Calculated properties

DFT-PBEsol gives Ru₂Cu (I4/mcm, no. 140) a computed band gap of 0.00 eV. DFT-PBEsol gives Zn₆SeS₂Te₃ (P31m, no. 157) a computed band gap of 0.32 eV. DFT-r2SCAN predicts that PdAuSn₈ (C222, no. 21) (+1.6% uniaxial strain along [010]) has a computed band gap of 0.00 eV. DFT-HSE06 gives ordered Ge₀.₂₅Si₀.₇₅ (P4̄m2, no. 115) a computed band gap of 0.96 eV. When CuZn (Pm-3m) is measured, the band gap is 0 eV (metallic, no gap). DFT-r2SCAN predicts that CuZn (R3̄m, no. 166) has a computed band gap of 0.00 eV. MS2 gives ZrSi2O6 (C222) a computed band gap of 5.37 eV. PBE0@PBE predicts that BiAsN₂F₂ (C2/c, no. 15) (+1.5% shear strain between [001] and [010]) (remark: doubtful: the k-points may have missed a band edge, or a crossing of bands) has a computed band gap of 3.84 eV. PW91 predicts that ScAgF₄ (R3̄m, no. 166) has a computed band gap of 2.49 eV. PBE0 predicts that BAlAsSb (P3m1, no. 156) has a computed band gap of 1.86 eV. PBE+D3(BJ) gives HfSnS₂Se₂ (Pm, no. 6) (-1% uniaxial strain along [001]) a computed band gap of 0.00 eV. PBE+D3(BJ) predicts that Ag2Bi3 (P-3m1) has a computed band gap of 0.00 eV. PBE+rVV10L gives Ga₂NP (P6̄m2, no. 187) (on the lattice of Al2NP) a computed band gap of 0.00 eV. DFT-HSE06 gives a sheet of Li3ScGa2S6 (on the lattice of Li3AlGa2S6) a computed band gap of 3.89 eV. DFT-PBE gives Sr₂ZrTiO₆ (Pmna, no. 53) a computed band gap of 2.12 eV. When unstrained MnGe (P213) is measured, the band gap is 0 eV (a metal, no gap). DFT-PBEsol gives B20-type MnGe (on the lattice of RuGe) a computed band gap of 0.00 eV. Experimentally, AgAsSe2 (rocksalt (B1), Fm-3m) has a band gap of 0.9 eV. DFT-PBE predicts that AgAsSe₂ (R3̄m, no. 166) has a computed band gap of 0.00 eV. HSE06@PBE gives In2AlP2As (P3m1) a computed band gap of 1.51 eV. TPSS gives ordered In₀.₇₅Al₀.₂₅Sb (R3m, no. 160) a computed band gap of 0.20 eV. DFT-PBEsol gives ordered Ta₀.₇₅Nb₀.₂₅C (C2/m, no. 12) (+1.6% uniaxial strain along [010]) a computed band gap of 0.00 eV. DFT-HSE06 predicts that ordered Mg₀.₇₅Cd₀.₂₅O (Pm3̄m, no. 221) (-1.5% biaxial strain in the (111) plane) has a computed band gap of 2.67 eV. DFT-PBEsol predicts that calcite CaCO₃ (R3̄c, no. 167) (at 4 GPa) has a computed band gap of 5.05 eV. DFT-PBE predicts that Ge₅C₃ (P4̄3m, no. 215) (on the lattice of Si5C3) has a computed band gap of 0.00 eV. PBE0@PBE gives ordered W₀.₅Mo₀.₅O₃ (Pm, no. 6) (+3% biaxial strain in the (001) plane, other dimensions held) a computed band gap of 4.15 eV. DFT-r2SCAN predicts that HfZrO4 (Cmmm) has a computed band gap of 4.19 eV. HSE06@PBE predicts that LiNbO₂S (Cc, no. 9) has a computed band gap of 1.86 eV. DFT-r2SCAN gives Tl₃Br₂I (P6̄m2, no. 187) (+1% uniaxial strain along [0001], other dimensions held) a computed band gap of 2.13 eV. DFT-PBE gives TiNiCoAl (P4mm, no. 99) (on the lattice of TiRhCoAl) a computed band gap of 0.00 eV. DFT-r2SCAN gives Pt8GeSi3 (Pm) (on the lattice of Ni8GeSi3) a computed band gap of 0.00 eV. Measurements on unstrained Ti3Sb (A15, Pm-3n) find a band gap of 0 eV (a metal, no gap). DFT-PBE gives A15 Ti₃Sb (-2.4% uniaxial strain along [001]) a computed band gap of 0.00 eV. In experiments on BN (P63/mmc), the band gap is 6.4 eV (hexagonal, approximate). GW (G₀W₀@PBE) gives h-BN (P6₃/mmc, no. 194) a computed band gap of 4.89 eV. DFT-r2SCAN predicts that YNbFe4 (F-43m) has a computed band gap of 0.00 eV. DFT-PBE gives ZrSi₇C₈ (P3m1, no. 156) a computed band gap of 0.95 eV.